DFT results

LiInO2 in I-42d by MACE-MPA-0 (machine-learned potential) => mean atomic volume 13.4 Å³ per atom
La2Rh2Ag in P2/m, no. 10 by HSE12s => mean atomic volume 23.8 Å³ per atom
W2IrRu in P4/mmm, no. 123 by HSEsol => mean atomic volume 14.4 Å³ per atom
KCuSe in P-6m2, no. 187 by SevenNet-l3i5 (machine-learned potential) => mean atomic volume 25.2 Å³ per atom [experimental value: KCuSe (P63/mmc): volume = 24.06 Å³/atom (diffraction)]
ordered Ge1.5Sn1.5C in Pmm2, no. 25 by GGA-PBEsol => mean atomic volume 19.6 Å³ per atom
SrMnCuP2 in I-4m2, no. 119 by PET-OMat-S (machine-learned potential) (remark: not the ground state) => mean atomic volume 18.3 Å³ per atom
Sn3NO4F3 in R3 by vdW-DF3-opt2 => mean atomic volume 17.2 Å³ per atom
ordered Mg0.2Zn0.8Se in I-4m2, no. 119 by r²SCAN+D4 => mean atomic volume 23.2 Å³ per atom
Ga4NP3 in Amm2, no. 38 by GGA-PBEsol => mean atomic volume 17.7 Å³ per atom
ZrWSi in Ima2, no. 46 by r2SCAN meta-GGA => mean atomic volume 16.6 Å³ per atom
YAlPAs in R3m, no. 160 by MACE-MPA-0+D3(BJ) (machine-learned potential) => mean atomic volume 26.3 Å³ per atom
Be2Zn3S4Se in I-4m2, no. 119 by vdW-DF2 => mean atomic volume 19.5 Å³ per atom
Sr4Au6GaSi in Fmm2, no. 42 by r2SCAN meta-GGA => mean atomic volume 24.9 Å³ per atom
V3Ag in Cmmm, no. 65 by GGA-PBEsol => mean atomic volume 13.9 Å³ per atom
Ac2SH4 in R-3m by GGA-PBEsol => mean atomic volume 16.0 Å³ per atom
TiRhCu in C2/c by HSE06 hybrid DFT => mean atomic volume 13.8 Å³ per atom
TiWAl in Fmm2, no. 42 by DFT-LDA => mean atomic volume 15.3 Å³ per atom
CsKZrF6 in P312, no. 149, (10-10) plane strained biaxially by -1.5% by GGA-PBEsol => mean atomic volume 22.6 Å³ per atom
BaCu2S2 in I4_1/amd, no. 141, (001) plane strained biaxially by -2% by GGA-PBEsol => mean atomic volume 23.3 Å³ per atom [experimental value: unstrained BaCu2S2 (Pnma): volume = 19.51 Å³/atom (diffraction)]
Na2CaGeCl6 in R3, no. 146, at a pressure of 2 GPa by DFT-LDA => mean atomic volume 22.6 Å³ per atom
nickel germanide in Pm-3m, no. 221 by r²SCAN+rVV10 => mean atomic volume 12.5 Å³ per atom [experimental value: NiGe (Pnma): volume = 13.40 Å³/atom (diffraction)]
Hf2TaCu in P4/mmm, no. 123 by GGA-PBEsol => mean atomic volume 18.1 Å³ per atom
Cs2PbF6 in P-3m1, no. 164 by GGA-PBEsol => mean atomic volume 19.8 Å³ per atom
Pd7Co in Fm-3m, no. 225 by GGA-PBEsol => mean atomic volume 14.2 Å³ per atom
Ca6Se3S2 in C2/m, no. 12 by MS0 => mean atomic volume 27.3 Å³ per atom
K3Lu3SeS5 in P31m, no. 157 by PET-MAD-S 1.6 (machine-learned potential) => mean atomic volume 25.4 Å³ per atom
TiW2N3 in R32, no. 155 by GGA-PBEsol => mean atomic volume 9.8 Å³ per atom
NbPt2 in I4/mmm, no. 139 by PET-OMAD-S (machine-learned potential) => mean atomic volume 15.9 Å³ per atom [experimental value: NbPt2 (Immm): volume = 15.60 Å³/atom (diffraction)]
Ga3AlAs2Sb2 in R3m, no. 160 by GAM => mean atomic volume 28.0 Å³ per atom
PdPtNi2GeSi in P4mm, no. 99, -1.6% [110] uniaxial strain by GGA-PBEsol => mean atomic volume 12.8 Å³ per atom
ordered SrS0.5Te0.5 in P4/mmm, no. 123 by PET-OMat-S (machine-learned potential) => mean atomic volume 33.3 Å³ per atom
Cs3RbAu2P2 in Pm, -3% biaxial strain in the (001) plane by r2SCAN meta-GGA => mean atomic volume 33.6 Å³ per atom